{"formula": "tantalum vanadium molybdenum selenide TaVMo2Se8", "sg": "P-6m2", "xc": "optB88-vdW", "V/N [Å^3/atom]": 22}
{"formula": "rhodium cobalt nickel carbide RhCo2Ni2C2", "sg": "Pbam", "xc": "GGA-PBE", "formation energy from the elements [eV atom⁻¹]": 0.3}
{"formula": "Sb", "sg": "Pm-3m", "xc": "revPBE+D3", "bulk modulus [GPa]": 61, "expt.": "Sb (R-3m): bulk modulus = 39.8 GPa"}
{"formula": "molybdenum vanadium sulfide MoVS4", "case": "freestanding sheet", "xc": "GGA-PBEsol", "a [angstrom]": 3.136, "b-axis lattice constant [angstrom]": 5.446, "mean nearest-neighbor separation [angstrom]": 2.344, "distance between the outermost atomic planes [angstrom]": 3.054}
{"formula": "D022 TiAl3", "xc": "GGA-PBE", "C13 [GPa]": 45.87, "C33 [GPa]": 214.8, "C44 [GPa]": 91.74, "Hill-averaged Poisson ratio": 0.177, "longitudinal wave velocity of the polycrystalline aggregate [km s⁻¹]": 8.133, "transverse elastic wave velocity in the polycrystal [km s⁻¹]": 5.093, "expt.": "C13 = 45.5 GPa (tetragonal, single crystal), C33 = 217.5 GPa (tetragonal, single crystal), C44 = 92 GPa (tetragonal, single crystal), Poisson's ratio = 0.196 (ultrasonic pulse echo)"}
{"formula": "MnZn3SeTe3", "sg": "Amm2", "case": "at 2 GPa", "xc": "GGA-PBEsol", "net magnetization [μB per atom]": 0.6}
{"formula": "seifertite (SiO2)", "xc": "GGA-PBE", "V/N [Å^3/atom]": 8, "expt.": "SiO2 (P3121): volume = 12.56 Å³/atom (diffraction)"}
{"formula": "Ag-Cu-Al compound Ag3Cu3Al2", "sg": "Pmm2", "xc": "AM05", "V/N [Å^3/atom]": 14}
{"formula": "Lu", "sg": "P63/mmc", "xc": "r²SCAN+rVV10", "V/N [Å^3/atom]": 29, "expt.": "volume = 29.69 Å³/atom (diffraction)"}
{"formula": "TiSiC2", "sg": "Cm", "xc": "GGA-PBE", "a [angstrom]": 36.86, "b-axis lattice constant [angstrom]": 3.209, "c-axis lattice parameter [angstrom]": 5.607, "theoretical density [g/cm3]": 3.507, "mean nearest-neighbor separation [angstrom]": 1.931, "angle between the a and c axes of the conventional cell [°]": 92.62}
{"formula": "Ga4Cl7", "sg": "R-3m", "case": "at 4 GPa", "xc": "r2SCAN meta-GGA", "a [angstrom]": 6.584, "c-axis lattice parameter [angstrom]": 40.24, "theoretical density [g/cm3]": 3.475, "mean nearest-neighbor separation [angstrom]": 2.377, "d_min(Cl–first shell) [angstrom]": 2.151, "distance from chlorine to the furthest atom in its first coordination sphere [angstrom]": 2.334}
{"formula": "molybdenum selenide MoSe2", "case": "freestanding sheet", "xc": "GGA-PBE", "a [angstrom]": 3.287, "b-axis lattice constant [angstrom]": 5.957, "mean nearest-neighbor separation [angstrom]": 2.548, "distance between the outermost atomic planes [angstrom]": 3.742, "d_min(Se–first shell) [angstrom]": 2.514, "distance from selenium to the furthest atom in its first coordination sphere [angstrom]": 2.649}
{"formula": "perovskite KZnF3", "sg": "Pm-3m", "case": "-2.25% uniaxial strain along [001], other dimensions held", "xc": "GGA-PBE", "remark": "doubtful", "hole eff. mass (directional harmonic avg.) [m₀]": 1.132}
{"formula": "BiTeCl", "sg": "P63mc", "case": "+0.8% biaxial strain in the (0001) plane", "xc": "PBE+D3(BJ)", "remark": "doubtful", "static ε_r": 25}
{"formula": "HgTe", "sg": "P3221", "case": "+1% biaxial strain in the (0001) plane, other dimensions held", "xc": "r2SCAN meta-GGA", "lowest ω_opt(Γ) (< 0 if imaginary) [cm⁻¹]": 21.27}
{"formula": "HfSn3S8", "sg": "R-3m", "case": "+1.5% biaxial strain in the (0001) plane", "xc": "GGA-PBEsol", "calculated bandgap energy [eV]": 0.7}
{"formula": "cadmium zinc aluminum oxide CdZnAl4O8", "sg": "F-43m", "xc": "GGA-PBE", "remark": "doubtful", "hole eff. mass (directional harmonic avg.) [m₀]": 0.900}
{"formula": "silver copper sulfide AgCuS", "sg": "P4/nmm", "xc": "GGA-PBE", "remark": "doubtful", "density of electronic states g(E) within roughly 0.2 eV on either side of the Fermi level [states/eV per atom]": 0.080}
{"formula": "B4N3As", "sg": "P-6m2", "case": "on the lattice of B4N3P", "xc": "rev-vdW-DF2", "remark": "doubtful: the gap is so narrow that the bands may be inverted", "hole eff. mass (directional harmonic avg.) [m₀]": 0.420}
{"formula": "B5Sb3As2", "sg": "Imm2", "xc": "GGA-PBEsol", "hole eff. mass (directional harmonic avg.) [m₀]": 0.231}
{"formula": "TaSiC2", "sg": "R3m", "xc": "vdW-DF-cx", "V/N [Å^3/atom]": 12}
{"formula": "Mn-Co compound MnCo2", "sg": "P-3m1", "case": "+1% uniaxial strain along [1-100]", "xc": "DFT-LDA", "density of electronic states g(E) within roughly 0.2 eV on either side of the Fermi level [states/eV per atom]": 1.578, "Fermi velocity averaged over the Fermi surface [10⁵ m/s]": 2.812, "strain energy [meV/atom]": 1.413, "axial stress under uniaxial loading (tensile positive) [GPa]": 4.491}
{"formula": "Mn-Ir-Sn compound Mn3Ir3Sn2", "sg": "P4mm", "xc": "PET-OMat-S (machine-learned potential)", "bulk modulus [GPa]": 124}
{"formula": "NaLaZn2Cd2P4", "sg": "Pm", "case": "+3% uniaxial strain along [010], other dimensions held", "xc": "CHGNet 0.3.0 (machine-learned potential)", "strain energy [meV/atom]": 4.864, "axial stress under uniaxial loading (tensile positive) [GPa]": 2.280}